Simulation summary

## CoAu3Ni3 (Imm2)
DFT-HSE06 results
maximum atom-resolved spin moment: 2.272 μ_B

## trigonal RbMgCrBr6(11-20) slab (P312), 13.3 Å thick
DFT-PBEsol results
maximum atom-resolved spin moment: 2.867 μ_B

## rhombohedral NiSnO3 (R-3)
WC results
maximum atom-resolved spin moment: 1.565 μ_B

## rhombohedral BaMnO3 (R3m)
optPBE-vdW results
maximum atom-resolved spin moment: 2.554 μ_B
lab value: BaMnO3 (hexagonal, P63/mmc): ordered moment = 3 μB (for Mn, 1.8 K)

## InGaZnO4 (R3m), Re substituting for Ga, 1 in 4
DFT-r2SCAN results
remark: doubtful: differences from other cells or methods may come from unequal k-meshes, smearings or other settings
maximum atom-resolved spin moment: 2.013 μ_B

## monoclinic Na2CuF4(010) slab (P21/c), 9.2 Å thick
DFT-r2SCAN results
maximum atom-resolved spin moment: 0.758 μ_B

## BaNiF6, thin (11-20)-oriented layer, ≈11 Å thick, F → Br substitution at the outermost F sites
HSE12 results
remark: doubtful: the run may have ended in a false, metastable or unconverged electronic or spin state
maximum atom-resolved spin moment: 1.869 μ_B

## rhombohedral Sr4IrO6 (R-3c)
r2SCAN+D3(BJ)-ATM results
maximum atom-resolved spin moment: 0.514 μ_B

## rhombohedral Zn4S3Te (R3m), V_Zn⁰ defect (site 4 of 4), supercell of 32 atoms
DFT (LDA) results
maximum atom-resolved spin moment: 0.000 μ_B

## triclinic Cu3As2O8 (P-1)
vdW-DF2 results
remark: not the ground state; doubtful: the moment doesn't fit the electron count, so bands are partly filled on this k-mesh
maximum atom-resolved spin moment: 0.545 μ_B

## NbVMo2Se6Te2 (Imm2)
HSE06+D3(BJ) results
maximum atom-resolved spin moment: 1.636 μ_B

## trigonal BaIrSbO6(11-20) slab (P312), 10.6 Å thick
DFT-HSE06 results
maximum atom-resolved spin moment: 0.568 μ_B

## Hf2Sn2PtSe10, As substituting for Se (site 3 of 10) in a sheet, 5% As
r2SCAN+D3(BJ) results
maximum atom-resolved spin moment: 0.214 μ_B

## KNaRu2O6 (C2/c), (001) surface, 13.7 Å film
BEEF-vdW results
remark: not the ground state
maximum atom-resolved spin moment: 0.607 μ_B

## monoclinic H2FePO5 (C2/c)
PBEsol+U results
remark: not the ground state
maximum atom-resolved spin moment: 4.348 μ_B

## monoclinic Mg5VO6 (C2/m)
HSEsol results
maximum atom-resolved spin moment: 2.623 μ_B

## tetragonal Mn3N2 (I4/mmm)
HSE03 results
maximum atom-resolved spin moment: 3.478 μ_B
lab value: ordered moment = 3.4 μB (for Mn, 11 K, neutron powder diffraction)

## tetragonal Mn2Ge(100) slab (I4/mmm), 8.8 Å thick
DFT-r2SCAN results
remark: doubtful: the result may have an error that comes from the set-up or the analysis
maximum atom-resolved spin moment: 4.108 μ_B

## cubic In15FeP16 (I-43m)
DFT-PBEsol results
remark: doubtful: the moment doesn't fit the electron count, so bands are partly filled on this k-mesh
maximum atom-resolved spin moment: 2.811 μ_B

## tetragonal Mo4GaSe8 (I-4m2)
r2SCAN+D3(BJ)-ATM results
maximum atom-resolved spin moment: 0.208 μ_B

## In2CrTeO8 (Cmmm), (010) surface, 6.9 Å film
DFT-HSE06 results
maximum atom-resolved spin moment: 1.850 μ_B

## MnBiS2Cl (Pnma), (010) surface, 3.8 Å film
DFT-r2SCAN results
remark: not the ground state
maximum atom-resolved spin moment: 4.403 μ_B

## rhombohedral ZnIn2MnO6 (R3)
AK13 results
maximum atom-resolved spin moment: 3.001 μ_B

## tetragonal MnFe5Ni4(110) slab (P4mm), 6.9 Å thick
DFT-HSE06 results
maximum atom-resolved spin moment: 4.287 μ_B

## tetragonal La2Au4CuGa3 (P-4m2), Co_Au defect (site 2 of 3), 1 of 16 replaced
DFT-PBEsol results
remark: doubtful
maximum atom-resolved spin moment: 0.387 μ_B

## triclinic Cu4As4ClF19 (P1)
TM results
remark: not the ground state; doubtful: the moment doesn't fit the electron count, so bands are partly filled on this k-mesh
maximum atom-resolved spin moment: 0.746 μ_B

## Ba2RuAlO6 (R-3m)
DFT-r2SCAN results
remark: not the ground state
maximum atom-resolved spin moment: 1.710 μ_B

## Ca4RuO6 (R-3c)
DFT-r2SCAN results
maximum atom-resolved spin moment: 1.487 μ_B

## monoclinic KAgCl3 (C2/c), Ag_i⁰ defect, supercell of 30 atoms
DFT-PBEsol results
maximum atom-resolved spin moment: 0.119 μ_B

## Y2MnS4 (I41/amd)
PBEsol+SOC results
maximum atom-resolved spin moment: 4.286 μ_B
largest orbital moment magnitude on any atom: 0.003 μ_B

## TiCl3 (C2/c), sheet, 2 layers
HSE12s results
maximum atom-resolved spin moment: 0.885 μ_B

## tetragonal RbNa2NiO2(100) slab (I4/mmm), 4.6 Å thick
DFT-HSE06 results
maximum atom-resolved spin moment: 0.951 μ_B